Calculated properties

- BaV2PdO8 in #147: r²SCAN theoretical band gap 2.10 eV
- Ge2SeS in #26: HSE06 theoretical band gap 1.54 eV; vs measured: Ge2SeS (alloy, Pnma): band gap 1.38 eV (polarised absorption and photoreflectance)
- GaAlAs2 in #11, with the lattice vectors of GaAlP2: r²SCANh theoretical band gap 0.81 eV
- IrRu in #51: HSE06 theoretical band gap 0.00 eV
- barium germanate in #148, (11-20) biaxial strain, ε∥ = +1%, ε⊥ = 0: HISS theoretical band gap 5.84 eV
- orthorhombic molybdenum monoboride, (010) biaxial strain, ε∥ = +1%, ε⊥ = 0: HSE06 theoretical band gap 0.00 eV; vs measured: unstrained MoB (β, Cmcm): band gap 0 eV (metallic, no gap)
- BaPtWO6 in #149: DD-RSH-CAM theoretical band gap 4.48 eV
- NaAgPtCl6 in #149: M06-SX theoretical band gap 2.84 eV
- ZnGa2SeSTe2 in #1: HSE06 theoretical band gap 2.15 eV
- K2CuIrH6 in #164, under biaxial strain of +1% in the (0001) plane: DD-r²SCANH theoretical band gap 4.53 eV
- CuInGeS4 in #82, with the lattice vectors of CuInSiS4: optB88-vdW theoretical band gap 1.11 eV
- chalcopyrite CuGaSe2 in I-42d, at 1 GPa: r²SCAN0 theoretical band gap 2.31 eV; vs measured: CuGaSe2 (chalcopyrite, I-42d) at ambient pressure: band gap 1.68 eV
- Mg4LaY in #216, under biaxial strain of -1.5% in the (110) plane: GGA-PBEsol theoretical band gap 0.00 eV
- WSSe in P-3m1, -1.6% biaxial strain in the (0001) plane: rev-vdW-DF2 theoretical band gap 0.85 eV; vs measured: WSSe (P3m1): optical gap 1.84 eV (film, 1 layer, photoluminescence band centre)
- Hg2Cd3 in #12: LDA theoretical band gap 0.00 eV
- strontium aluminum niobate in #225, under biaxial strain of +2% in the (001) plane: WC theoretical band gap 2.88 eV
- AuCuBr6 in #148: rev-vdW-DF2 theoretical band gap 0.00 eV
- strontium disulfide in #15: HSE06 theoretical band gap 2.57 eV; vs measured: SrS2 (C2/c): band gap 2.47 eV (nanostructure, diffuse reflectance)
- ZrTa2GaC2 in #186: HSE06 theoretical band gap 0.00 eV
- Mg3ZnSe2Te2 in #38: HISS theoretical band gap 2.69 eV
- SnTiSi2O7 in C2: r²SCAN theoretical band gap 1.72 eV
- TiV2N in P4/nmm: rSCAN theoretical band gap 0.00 eV
- CsRbThGeS4 in P2/m: B1WC theoretical band gap 2.53 eV
- Sc2PdAl3 in #166: r²SCAN+D3(BJ) theoretical band gap 0.00 eV